Compound & Space group & Case & Theory & Remark & Result & observed \\
\hline
one In atom on a suspended graphene membrane with a four-atom pore made by removing one C and the three atoms bonded to it & - & - & RPBE on r2SCAN+rVV10 geometries & the same calculation in r2SCAN+rVV10 missed its lab check & depth of the deepest binding site below the free-atom energy (positive if bound) 1.81 eV; most favorable site energy, adatom on the perfect sheet as reference -1.44 eV & - \\
InGaZnO4 & P2/m & vacancy on the Ga sublattice next to a W-on-In substitution, Ga and Zn ordered in rows, charge +1, spin 1/2, on the In site with 6 O at a mean 2.19 Å, about C1 symmetry, nucleus: W with 7 O at 1.79 to 2.41 Å, part of the defect, 4.52 Å from the atom with the most spin & DD-PBE0 on HSE06 geometries & transition-metal guests' couplings missed their lab check; not fully relaxed; the isotropic part lacks core polarization & axial hyperfine parameter b for ¹⁸³W (with A∥ = a + 2b) -0.03 MHz & - \\
clean Mo(110) & - & Cl atom (bonded to 3 Mo of the surface) of reacted HCl (split into Cl (on Mo) and H (on Mo)), at a coverage of 0.89/nm² & RPBE ΔSCF on r2SCAN+rVV10 geometries & other products may be lower & BE(Cl 2p3/2) relative to the Fermi edge with single-line experimental calibration 199.41 eV & - \\
Si(nPr)Cl3 adsorbed on bare Cu(111) & - & coverage 1.14 per nm², reacted: split into SiC3H7Cl2 (on Cu) and Cl (on Cu), 1 Si-Cl bond opened & r2SCAN+rVV10 & this method missed its lab check; other products may be lower & energy change on reactive adsorption of the gas-phase molecule (negative if exothermic) -1.55 eV & - \\
zinc-blende SiGe & F-43m & C on Si's site next to a vacancy of Si, an ordered alloy, net spin 1 μB at charge -1 and 0 μB at charge -2 & DFT (r2SCAN) & the spin is unsure; the same atoms are lower as another defect; from an extrapolated curve; such barriers missed their lab check, and real ones can be far lower & ΔE_b for electron capture, q = -1 (classical, from potential energy curves along the configuration coordinate) 0.03 eV; classical hole capture barrier at charge -2 from the configuration coordinate diagram 0.67 eV & - \\
SiH3Cl(ads) → SiH2Cl(ads) + H(ads) on NiSi(111) with mixed Ni/Si termination & - & - & RPBE//rev-vdW-DF2 & not checked against measurements & surface reaction energy ΔE, each adsorbate in its own cell -1.21 eV & - \\
PbTa3S6 & P6_3/mcm & relaxed using the r2SCAN functional & r2SCAN + Boltzmann transport with a constant mean free path & this method missed its lab check; so anisotropic that a polycrystal's value can lie far from the mean & 295 K Hall concentration (unsigned, from the mean Hall coefficient) 0.555 ×10²² cm⁻³; ratio of Hall mobility to mean free path (in nm) at 295 K 2.92 cm²/Vs & - \\
rock-salt LaTe & - & - & DFT (r2SCAN) & without dispersion, so weakly bound layers or chains may lie too far apart & cell length a 6.496 angstrom & a = 6.429 Å (diffraction) \\
monoclinic HfO2 & - & vacancy on the O sublattice next to a La-on-Hf substitution, charge -2, spin 1/2, on the O site with 3 Hf at a mean 2.08 Å, about C1 symmetry, nucleus: Hf with 6 O at 2.03 to 2.31 Å, 3.24 Å from the atom with the most spin & hybrid DFT (HSE06) & hardly checked against measurements for such a metal; the orbital term is left out, and may be large; the isotropic part lacks core polarization & ¹⁷⁷Hf A-tensor eigenvalue of smallest magnitude -23.7 MHz; ¹⁷⁷Hf principal hyperfine coupling constant (middle by magnitude) -26.9 MHz; ¹⁷⁷Hf principal hyperfine coupling constant (largest in magnitude) -33.2 MHz & - \\
Co impurity at the hcp Ru (11-24)[1-100] symmetric tilt GB & - & solute in place of Ru, solute density per area 3.1 nm⁻² & DFT-PBEsol & the functionals differ on the solute's moment & m_Co, magnetic moment of the Co solute 0.27 μB & - \\
substitutional nitrogen impurity (N_O) in amorphous In2O3 & - & at the oxygen site with four indium nearest neighbours at 2.10, 2.18, 2.21 and 2.22 Å prior to defect formation & DFT (r2SCAN) & a learned potential made the glass; not checked against measurements, and a related check on crystals missed; a single hole may be bound too weakly; one site in one model & (+1/0) level's depth below the conduction band minimum -0.17 eV; (0/−1) level's depth below the conduction band minimum 0.06 eV; (+1/0) level relative to the valence band maximum 1.12 eV; (0/−1) level relative to the valence band maximum 0.89 eV & - \\
α-cristobalite SiO2(101) with 4.9 F per nm² & - & top Si atom (originally bonded to 3 O and 1 F) carrying 1 NMe2 (the surface has 1 F fewer), 1.63 nm² cell & r2SCAN+rVV10 & - & Bader atomic charge of Si 3.32 e; total Bader charge on the ligands -0.76 e; outward movement of the Si atom 0.10 angstrom; shortest Si-surface bond distance, d_min 1.63 angstrom; number of bonds still linking the Si atom to the surface 3 & - \\
bare alpha-Al2O3 (0001) & - & I atom (bonded to Si) of intact adsorbed SiH2I2, at a coverage of 0.73/nm² & r2SCAN ΔSCF on r2SCAN+rVV10 geometries & its lab check passed, but had no case like this; at best metastable, as a reacted form is lower & I 3d5/2 binding energy (referenced to the vacuum level of the adsorbate-free surface, calibrated to one measured line) 625.27 eV & - \\
Si-Sn bond breaking by F⁻(aq) in SiGeSn modeled as a SiH3-SnH3 cluster & - & 3 added explicit waters, c(etchant) = 1 mol/L, along the associative path & ωB97M-V/C-PCM//B3LYP-D4 & this method missed its lab check & relative Gibbs energy of the post-reaction complex (25 °C, separated reactants as zero) -14.7 kJ/mol & - \\
elementary step AlH3Cl* + * → AlH2Cl* + H* on W(110) & - & - & RPBE//rev-vdW-DF2 & - & energy barrier for the surface reaction from the adsorbed initial state 0.05 eV & - \\
gas-phase dissociative electron attachment e⁻ + SeCl(NMe2) → Se(NMe2) + Cl⁻ & - & - & r2SCAN-D4//ωB97X-D3(BJ) & not checked against measurements & 0 K thermochemical threshold energy -1.00 eV & - \\